{"compound": "hexagonal titanium(IV) oxide (TiO₂)", "space_group": "P6₂22", "method": "PET-OMAD-S (machine-learned potential)", "volume per atom [A^3/atom]": 19.6, "measured": "TiO2 (P42/mnm): volume = 10.40 Å³/atom (diffraction)"}
{"compound": "TaNb2C3", "space_group": "P-6m2", "method": "SevenNet-l3i5 (machine-learned potential)", "volume per atom [A^3/atom]": 13.3}
{"compound": "tetragonal TaSbS₅", "space_group": "I4mm", "method": "SevenNet-0 (machine-learned potential)", "volume per atom [A^3/atom]": 35.1}
{"compound": "hexagonal ruthenium tribromide (RuBr₃)", "space_group": "P6₃/mcm", "system": "+2.4% biaxial strain in the (0001) plane", "method": "PBE+D3(BJ)", "volume per atom [A^3/atom]": 27.1, "measured": "unstrained RuBr3 (P63/mcm): volume = 26.69 Å³/atom (293 K, diffraction)"}
{"compound": "Nb2C", "space_group": "Fd-3m", "method": "PBE", "volume per atom [A^3/atom]": 14.2}
{"compound": "tetragonal SrCaSn₂O₆", "space_group": "P4/mmm", "method": "rigid-ion Morse (force field)", "volume per atom [A^3/atom]": 13.2}
{"compound": "HfZr", "space_group": "Pm-3m", "method": "PBE", "volume per atom [A^3/atom]": 22.7}
{"compound": "orthorhombic HfSnO₄", "space_group": "Cmmm", "system": "+3% biaxial strain in the (001) plane", "method": "PBE", "volume per atom [A^3/atom]": 13.3}
{"compound": "antiperovskite Sc₃TlC", "method": "LDA", "volume per atom [A^3/atom]": 17.8}
{"compound": "rhombohedral In₅P₃As₂", "space_group": "R3m", "system": "+1.2% biaxial strain in the (0001) plane", "method": "PET-OMat-S (machine-learned potential)", "volume per atom [A^3/atom]": 28.2}
{"compound": "zincblende magnesium selenide", "space_group": "F-43m", "method": "r2SCAN", "volume per atom [A^3/atom]": 26.2}
{"compound": "Laves phase KBi₂", "system": "+2.4% biaxial strain in the (001) plane", "method": "PET-MAD-S 1.6 (machine-learned potential)", "volume per atom [A^3/atom]": 36.7}
{"compound": "trigonal TaSn₃S₇Se", "space_group": "P3m1", "method": "r2SCAN+rVV10", "volume per atom [A^3/atom]": 22.7}
{"compound": "orthorhombic In₆AlGaTe₈", "space_group": "Amm2", "method": "PBE", "volume per atom [A^3/atom]": 33.0}
{"compound": "Al4PAs2Sb", "space_group": "Cm", "method": "PBEsol", "volume per atom [A^3/atom]": 23.7}
{"compound": "tetragonal VAu₄", "space_group": "I4/m", "method": "PBEsol", "volume per atom [A^3/atom]": 16.6}